With r2SCAN, we obtain for CdMgCl₂ (#12) (remark: doubtful: it relaxed to a cell whose proportions differ from the given one's by over 8%) a V/N of 27.2 A^3/atom.
With r²SCAN0, we obtain for MgCdS2 (Cm) a V/N of 23.8 A^3/atom.
Calculations on CdPt₂Sc (#69) with PBEsol (remark: doubtful: it relaxed to a cell whose proportions differ from the given one's by over 8%) yield a V/N of 16.6 A^3/atom.
With r²SCAN+rVV10, we obtain for Al₂NiPt (#225) a V/N of 13.1 A^3/atom.
With HSE06, we obtain for La₄N₃ (#221) a V/N of 20.8 A^3/atom.
With r2SCAN, we obtain for HgCs₂I (#63) a V/N of 56.6 A^3/atom.
Measurements on unstrained Ni4W (I4/m) find a volume of 11.67 Å³/atom (diffraction). With MEAM (force field), we obtain for Ni₄W (#87) (+1.2% uniaxial strain along [110]) a V/N of 11.7 A^3/atom.
Calculations on MoPd2 (Immm) with PET-MAD-S 1.6 (machine-learned potential) yield a V/N of 14.8 A^3/atom.
With PET-OMAD-S (machine-learned potential), we obtain for Zn₄CdMgO₆ (#156) a V/N of 12.5 A^3/atom.
As measured, MgH2 (P42/mnm) has a volume of 10.27 Å³/atom (diffraction). With r2SCAN, we obtain for magnesium hydride (#62) a V/N of 8.1 A^3/atom.
With PBEsol, we obtain for Sc₂AgAsSe₂ (#119) (+1% uniaxial strain along [100]) a V/N of 26.8 A^3/atom.
With r2SCAN, we obtain for AuSnSb2 (Cmmm) (at 1 GPa) a V/N of 25.4 A^3/atom.